Computed values

DFT (PBEsol) run on Pb2HfBa3O9 (#123) finished: density of electronic states g(E) within roughly 0.4 eV on either side of the Fermi level = 0.053 states/eV per atom
vdW-DF-C09 run on Sn2CuZr (#129), (100) surface plane, 4.1 Å thick film finished: electron work function = 4.11 eV
PET-MAD-S 1.6 (machine-learned potential) run on PdTe2 (#205) finished: atomic volume = 25.3 Å³/atom [experiment: PdTe2 (P-3m1): volume 23.90 Å³/atom (113 K, diffraction)]
DFT (PBE) run on InSc3N4 (#12) finished: atomic volume = 11.9 Å³/atom
r2SCAN+D3(BJ)-ATM run on SnInAg6 (#25), neutral indium antisite on the silver site (site 1 of 4), 32-atom supercell finished: density of electronic states g(E) within roughly 0.4 eV on either side of the Fermi level = 0.307 states/eV per atom
DFT (PBE) run on NiFeGe2 (#31), (010) surface plane, 16.4 Å thick film (remark: doubtful: it includes the strain energy of another functional's geometry) finished: surface energy γ = 2.14 J/m²
DFT (PBE) run on Mg2SSe (I-4m2), N substituting for S, 1 in 8 (remark: doubtful) finished: total magnetic moment per cell = 0.257 μB, maximum local spin moment = 0.092 μB
PBE+D3(BJ) run on MoWSe3S (#156), bismuth dopant on a sulfur site, dopant: Bi, 25% finished: computed maximum bandgap in the neighbourhood of the Fermi energy = 0.773 eV, computed gap between the highest occupied and lowest unoccupied levels = 0.000 eV
DFT (PBE) run on ZnSe, (110) surface plane, 12.0 Å thick film finished: electron affinity = 4.10 eV [experiment: electron affinity 4.12 eV ((110) face, photoemission ionisation energy minus band gap)]
HSE06@PBE run on AlGa3As3Sb (#8), (010) surface plane, 10.2 Å thick film finished: computed lowest direct band-gap energy E_dir = 1.510 eV
HSE06 hybrid DFT run on rock-salt AlN, (110) surface plane, 10.0 Å thick film finished: E_vac − E_VBM = 5.40 eV [experiment: AlN (P63mc): ionisation energy 9.5 eV (air-exposed epitaxial film, unchanged after sputter and anneal, synchrotron ARUPS)]
PBE+D3 run on CuAu-ordered InAlAs2 finished: G_VRH = 32.18 GPa, isotropic Young's modulus in the Voigt–Reuss–Hill (VRH) scheme = 82.25 GPa, alloy formation enthalpy from the F-43m parent compounds InAs and AlAs = 12.03 meV atom⁻¹, ν (Hill average) = 0.278, longitudinal sound velocity vl (polycrystalline) = 4.762 km s⁻¹, transverse acoustic velocity vT in polycrystalline form = 2.641 km s⁻¹